Computed values

When Pd5Pt (P-62m, No. 189) is calculated with PET-OMat-S (machine-learned potential), the elastic constant C44 is 27.13 GPa, the Poisson's ratio (Hill average) is 0.401, the longitudinal speed of sound in a polycrystal is 4.150 km/s, the transverse speed of sound in a polycrystal is 1.690 km/s and the elastic Debye temperature is 229.0 K.
When Ni2FeGaN (P4/mmm, No. 123) is calculated with HSE06, the density of states within about 0.2 eV of the Fermi level is 0.191 states/eV per atom, the spin polarisation near the Fermi level is -12.24 %, the shear modulus (Hill average) is 79.72 GPa, the Young's modulus (Hill average) is 205.8 GPa, the elastic constant C11 is 296.2 GPa and the elastic constant C12 is 102.8 GPa.
When Ag2MoBr6 (R-3) is calculated with r2SCAN, the net moment is 0.22 μB per atom.
We ran LDA on Hg2Sn4Se5Te (P3m1, No. 156) and found that its density of states within about 0.4 eV of the Fermi level is 0.366 states/eV per atom.
We ran PBEsol on Mn2FePb3 (Cmmm, No. 65) and found that its net moment is 1.07 μB per atom.
We ran r2SCAN on Mn2HgGa (P4/mmm) and found that its density of states within about 0.2 eV of the Fermi level is 0.421 states/eV per atom, its mean Fermi velocity is 5.984 10⁵ m/s, its spin polarisation near the Fermi level is -27.39 % and its largest spin moment on one atom is 3.906 μB.
We ran WC on ScGe2 (C2/m, No. 12) and found that its density of states within about 0.2 eV of the Fermi level is 0.336 states/eV per atom.
We ran MGGAC on Hf2TeOH2Br2 (Pm, No. 6) (remark: doubtful) and found that its hole mass (harmonic mean over directions) is 0.960 m_e.
We ran r2SCAN on Pb3V2O7 (I4/mmm) and found that its volume is 12.9 Å³ per atom.
When Hf2CBi (P63/mmc, No. 194) is calculated with HSE06, the energy of formation is -0.69 eV per atom.
When Cd2HgS2Se (Imm2, No. 44) is calculated with GLLB-SC, the mean electron mass is 0.09 electron masses.
When C6H4BCl3N2Se (C2/m, No. 12) (at a pressure of 3 GPa) is calculated with HISS, the mean electron mass is 1.98 electron masses.
We ran HSE06 on Ti2CoPd3Ge3 (Amm2, No. 38) and found that its theoretical band gap is 0.00 eV.
We ran HSE06 on V2CoIrSi2 (P-4m2, No. 115) (-2% uniaxial deformation along [110]) and found that its theoretical smallest direct gap is 1.376 eV, its energy relative to the unstrained cell is 4.138 meV/atom and its uniaxial stress, positive in tension is -4.702 GPa.
When Mo2Rh3Co3 (Amm2, No. 38) is calculated with TM, the density of states within about 0.2 eV of the Fermi level is 0.633 states/eV per atom, the spin polarisation near the Fermi level is -3.97 % and the largest spin moment on one atom is 0.863 μB.
We ran HSE06 on Mg5Zn2Se3Te4 (R3m, No. 160) and found that its theoretical band gap is 2.29 eV.
We ran PBEsol on Rh2Pd3 (R-3m) and found that its volume is 14.1 Å³ per atom.
When SnPtS4 (P-4m2, No. 115) (+2% uniaxial deformation along [001]) is calculated with HSE06, the theoretical smallest direct gap is 2.486 eV, the energy relative to the unstrained cell is 1.973 meV/atom and the uniaxial stress, positive in tension is 1.264 GPa.
When C2H4N4 (P21/c) (at 1.5 GPa) is calculated with r²SCAN+rVV10, the volume is 9.3 Å³ per atom. As measured, C2H4N4 (P21/c) at ambient pressure has a volume of 10.49 Å³/atom (diffraction).
We ran rev-vdW-DF2 on C2F6Se (P21/m, No. 11) (at a pressure of 4.5 GPa) (remark: doubtful: two programs disagree under rev-vdW-DF2) and found that its volume is 11.7 Å³ per atom.
We ran revTPSS on SiP2O7 (P63/m, No. 176) (-2% biaxial strain parallel to (0001)) and found that its mean electron mass is 0.52 electron masses.
We ran PBEsol+SOC on UPdBi2 (P4/nmm, No. 129) and found that its net moment is 0.00 μB per atom.
We ran r²SCAN+D3(BJ) on dry ice (CO2) (remark: doubtful: two programs disagree under rVV10) and found that its volume is 13.8 Å³ per atom. As measured, CO2 (Pa-3) has a volume of 14.82 Å³/atom (150 K, diffraction).
When Mg3TaAu4 (P4/mmm) (on the lattice of Mg3HfAu4) is calculated with OFR2, the density of states within about 0.2 eV of the Fermi level is 0.437 states/eV per atom.
When CuAl2-type FeGe2 (+0.75% uniaxial deformation along [001]) is calculated with r2SCAN, the volume is 14.4 Å³ per atom.
We ran PBEsol on V6NiGa (Pm-3, No. 200) (cell parameters taken from Mo6NiGa) and found that its net moment is 0.24 μB per atom.
We ran LDA on LiRuO3 (R-3, No. 148) (remark: doubtful: it includes the strain energy of another functional's geometry) and found that its energy of formation is -1.61 eV per atom.
When Ni3Se4 (Fd-3m) (+1% biaxial strain in the (001) plane) is calculated with PET-OMat-S (machine-learned potential), the volume is 17.9 Å³ per atom. When unstrained Ni3Se4 (C2/m) is measured, the volume is 16.79 Å³/atom (diffraction).
We ran PBEsol on CaGe4O9 (C2, No. 5) (+1% biaxial strain parallel to (010)) and found that its volume is 12.2 Å³ per atom.
We ran PET-OMAD-S (machine-learned potential) on Ga4Al2As3Bi3 (P3m1, No. 156) and found that its bulk modulus is 49 GPa.
We ran PBEsol on ordered Cs0.5Rb0.5H (P4/mmm, No. 123) (+2.4% biaxial strain in (110), no Poisson relaxation) and found that its theoretical band gap is 2.22 eV.
We ran PBEsol on NbTaGe (I4/mmm) and found that its volume is 17.0 Å³ per atom.